- Li5AgIn2Al4Se12 [I-4]: MACE-MPA-0 (machine-learned potential) E$_{form}$ -0.95 eV per atom
- BaAgSi3 [I4mm]: SevenNet-0 (machine-learned potential) E$_{form}$ -0.20 eV per atom
- HfZrCr4 [F-43m]: PBEsol E$_{form}$ -0.07 eV per atom
- Co$_{2}$PtTi [P4/mmm]: WC (remark: doubtful: it includes the strain energy of another functional's geometry) E$_{form}$ -0.53 eV per atom
- RbKZn₂Sb₂ [#164]: LDA E$_{form}$ -0.35 eV per atom
- AlHgIS [P3m1]: SevenNet-0 (machine-learned potential) (remark: doubtful: it relaxed to a cell whose proportions differ from the given one's by over 8%) E$_{form}$ -0.67 eV per atom
- AlCV$_{2}$ [R3m]: rVV10 E$_{form}$ -0.48 eV per atom [experiment: AlCV2 (P63/mmc): formation enthalpy -188 kJ/mol (give or take 0.037, at 298 K, from a reaction's equilibrium temperature)]
- Co$_{2}$InY$_{2}$ [Immm]: HSE06 (remark: doubtful) E$_{form}$ -0.36 eV per atom
- CoFe$_{2}$Hf$_{3}$Pt$_{6}$ [C2/m]: PBEsol (remark: doubtful: it relaxed to a cell whose proportions differ from the given one's by over 8%) E$_{form}$ -0.79 eV per atom
- Pb$_{3}$S$_{2}$Se$_{3}$Zn$_{2}$ [R3m]: r²SCAN+rVV10 E$_{form}$ -0.61 eV per atom
- CaAl2Te4 [P4/nbm]: optPBE-vdW E$_{form}$ -0.83 eV per atom
- La$_{2}$O$_{6}$TiZn [R$\bar{3}$]: PBEsol E$_{form}$ -3.05 eV per atom
- Be$_{2}$Cl$_{5}$Cs [C2]: PBEsol E$_{form}$ -1.68 eV per atom
- AgCLu$_{2}$ [R$\bar{3}$m]: AM05 E$_{form}$ -0.27 eV per atom
- Br$_{2}$ClRb$_{3}$ [P$\bar{3}$m1]: HSE06 E$_{form}$ -1.97 eV per atom
- α-La$_{2}$S$_{3}$: N12 E$_{form}$ -2.12 eV per atom [experiment: formation enthalpy -1287 kJ/mol (orthorhombic)]
- BeZn3SeTeS2 [Pmm2]: vdW-DF3-opt2 E$_{form}$ -0.71 eV per atom
- MgNbTi [Imm2]: RPA@r²SCAN E$_{form}$ 0.18 eV per atom
- Br$_{2}$Cl$_{2}$Cs$_{2}$Pt [Pmm2]: TPSS (remark: doubtful: it includes the strain energy of another functional's geometry) E$_{form}$ -1.31 eV per atom
- MgCuAgSiSe4 [I-4]: r²SCAN+SOC E$_{form}$ -0.62 eV per atom
- Al$_{3}$In$_{3}$Y$_{2}$ [Pmmm]: r²SCAN+SOC E$_{form}$ -0.45 eV per atom
- GaAlB2As4 [Amm2]: r2SCAN E$_{form}$ -0.11 eV per atom
- AsF$_{4}$O$_{4}$P$_{3}$ [P1]: rVV10 E$_{form}$ -1.90 eV per atom
- B20 CoSi [P2$_{1}$3]: r2SCAN E$_{form}$ -0.51 eV per atom [experiment: formation enthalpy -100 kJ/mol (298 K)]
- Mg6Se2TeS3 [P1]: GAM E$_{form}$ -0.85 eV per atom
- BeZnCd2S4 [P-42m]: PBEsol+D3(BJ) E$_{form}$ -0.79 eV per atom
- Ga$_{2}$MgSSe$_{2}$Te [P1]: r2SCAN E$_{form}$ -0.88 eV per atom
- AlK$_{2}$LuO$_{4}$ [P2/m]: optB88-vdW E$_{form}$ -2.92 eV per atom
- Au5Al [Cmmm]: r2SCAN E$_{form}$ -0.14 eV per atom
- AgAsS$_{4}$Zn [I$\bar{4}$]: r2SCAN E$_{form}$ -0.35 eV per atom
- As$_{2}$GeZn [Pna2$_{1}$]: PBEsol E$_{form}$ -0.12 eV per atom [experiment: As2GeZn (I-42d): formation enthalpy -73.2 kJ/mol]
- CuNbRu$_{2}$Ta$_{2}$ [P4mm]: HSE06 E$_{form}$ -0.25 eV per atom